Computed values

ZrTe (P-6m2), +1.6% biaxial strain in the (10-10) plane; PET-OMat-S (machine-learned potential) (remark: without LO-TO splitting); top optical phonon 196 cm⁻¹
MoPAs (Cmc2₁, #36), (001) plane strained biaxially by -2.25%; PBEsol (remark: without LO-TO splitting); top optical phonon 451 cm⁻¹
CaCd₂La (Fm3̄m, #225); PBEsol (remark: without LO-TO splitting); top optical phonon 161 cm⁻¹
lanthanum yttrium oxide (LaYO₃) (P3̄m1, #164), uniaxial strain ε = +2% along [0001]; PBEsol (remark: without LO-TO splitting); top optical phonon 533 cm⁻¹
MgTiIrZn (F-43m); SevenNet-0 (machine-learned potential) (remark: without LO-TO splitting); top optical phonon 247 cm⁻¹
CuIn₂PSe₂ (I4̄m2, #119), P = 8 GPa; PET-OMAD-S (machine-learned potential) (remark: without LO-TO splitting); top optical phonon 355 cm⁻¹
Rh₄Sn₃Pb₅ (P4̄3m, #215), uniaxial strain ε = +1.2% along [110]; SevenNet-l3i5 (machine-learned potential) (remark: without LO-TO splitting); top optical phonon 125 cm⁻¹
zinc-blende InP (F-43m), -1.5% biaxial strain in the (110) plane; PBEsol (remark: without LO-TO splitting); top optical phonon 305 cm⁻¹ [experiment: InP (F-43m): highest zone-centre phonon 304 cm⁻¹ (at room temperature, by Raman scattering, on a single crystal)]
MnCo (Pm-3m), +3.6% biaxial strain in the (110) plane; r²SCAN (remark: without LO-TO splitting); top optical phonon 280 cm⁻¹
MgHg₂ZnSe₄ (R3m, #160), cell parameters taken from MgHg₂ZnS₄; PET-OMAD-S (machine-learned potential) (remark: without LO-TO splitting); top optical phonon 355 cm⁻¹
ordered BaSe₀.₅Te₀.₅ (R3̄m, #166); r²SCAN (remark: without LO-TO splitting); top optical phonon 120 cm⁻¹
SrPbF6 (R-3m), on the lattice of SrGeF6; PET-MAD-S 1.6+D3(BJ) (machine-learned potential) (remark: without LO-TO splitting); top optical phonon 674 cm⁻¹